Ag3RuSc4 (space group P4/mmm, no. 123); MS0; electronic density of states near the Fermi level (within about 0.2 eV) 0.629 states/eV per atom
ZrRhNiIn (space group F-43m); r2SCAN; electronic density of states near the Fermi level (within about 0.2 eV) 0.717 states/eV per atom; average v_F 3.961 10⁵ m/s
Al2MoTi3C2 (space group P3m1, no. 156); HSE06; electronic density of states near the Fermi level (within about 0.2 eV) 0.207 states/eV per atom; shear modulus (VRH average) 136.1 GPa; E_VRH 321.2 GPa; elastic tensor component C11 357.3 GPa; elastic tensor component C12 75.34 GPa; elastic tensor component C13 81.00 GPa
CuCoMo6 (space group Pm-3, no. 200); PBEsol; electronic density of states near the Fermi level (within about 0.2 eV) 1.148 states/eV per atom; degree of spin polarisation around E_F -19.57 %; shear modulus (VRH average) 102.5 GPa; E_VRH 271.6 GPa; elastic tensor component C11 481.3 GPa; elastic tensor component C12 146.1 GPa
InRh2Zn (space group Fm-3m, no. 225); PBEsol; electronic density of states near the Fermi level (within about 0.2 eV) 0.322 states/eV per atom
Heusler SnCo2Sc, P = 10 GPa; r2SCAN; electronic density of states near the Fermi level (within about 0.2 eV) 0.338 states/eV per atom; average v_F 4.862 10⁵ m/s; degree of spin polarisation around E_F 58.27 %; largest on-site spin moment 0.807 Bohr magnetons; vs measured: SnCo2Sc (Fm-3m) at ambient pressure: ordered moment 0.55 μB (for Co, magnetization at 5 K)
Al3CuAuNiZr3 (space group P-6, no. 174); vdW-DF2; electronic density of states near the Fermi level (within about 0.2 eV) 0.555 states/eV per atom
Mo2TaVC4 (space group R-3m); r2SCAN+SOC; electronic density of states near the Fermi level (within about 0.2 eV) 0.528 states/eV per atom
Al2Co3W (space group P4/mmm, no. 123), (001)-plane biaxial strain: +1.5%, cell clamped out of plane; AM05; electronic density of states near the Fermi level (within about 0.2 eV) 0.511 states/eV per atom; strain energy 8.628 meV atom⁻¹; mean in-plane stress (negative in compression) 7.751 GPa
NiPdO2 (space group R-3m, no. 166), +1% biaxial strain parallel to (0001); r2SCAN-L; electronic density of states near the Fermi level (within about 0.2 eV) 0.625 states/eV per atom; average v_F 2.939 10⁵ m/s; strain energy 1.664 meV atom⁻¹; mean in-plane stress (negative in compression) 2.886 GPa
YB (space group Cmcm, no. 63); PBEsol; electronic density of states near the Fermi level (within about 0.2 eV) 0.665 states/eV per atom; average v_F 4.061 10⁵ m/s; direction-averaged ω_p 4.484 eV; orientation-averaged ρλ product 11.89 10⁻¹⁶ Ω m²
Pt5Hf (space group Cmmm, no. 65); HSE06; electronic density of states near the Fermi level (within about 0.2 eV) 0.502 states/eV per atom; shear modulus (VRH average) 90.37 GPa; E_VRH 241.8 GPa; Hill-averaged Poisson ratio 0.338; speed of sound (longitudinal, polycrystalline) 4.270 km/s; speed of sound (shear waves, polycrystal) 2.113 km/s
RuHf2 (space group I4/mmm, no. 139), at the lattice parameters of Ti2Ru; r2SCAN; electronic density of states near the Fermi level (within about 0.2 eV) 0.680 states/eV per atom; average v_F 4.773 10⁵ m/s; direction-averaged ω_p 5.919 eV; unscreened plasma energy in the basal plane 6.622 eV; free-carrier plasma energy in the c direction 4.171 eV; orientation-averaged ρλ product 8.094 10⁻¹⁶ Ω m²
NiMn2Cr (space group P4/mmm, no. 123), ε_[100] = +1.5%, uniaxial; PBEsol+SOC (remark: doubtful); electronic density of states near the Fermi level (within about 0.2 eV) 0.907 states/eV per atom; largest on-site spin moment 3.170 Bohr magnetons; maximum absolute m_orb over all atomic sites 0.052 Bohr magnetons
PtZr6Sb2 (space group P-62m, no. 189), +2.4% biaxial strain parallel to (11-20); PBEsol; electronic density of states near the Fermi level (within about 0.2 eV) 0.758 states/eV per atom; strain energy 15.16 meV atom⁻¹; mean in-plane stress (negative in compression) 4.550 GPa
Co4Si (space group I4/m, no. 87); HSE06; electronic density of states near the Fermi level (within about 0.2 eV) 0.228 states/eV per atom; degree of spin polarisation around E_F 15.91 %; largest on-site spin moment 1.833 Bohr magnetons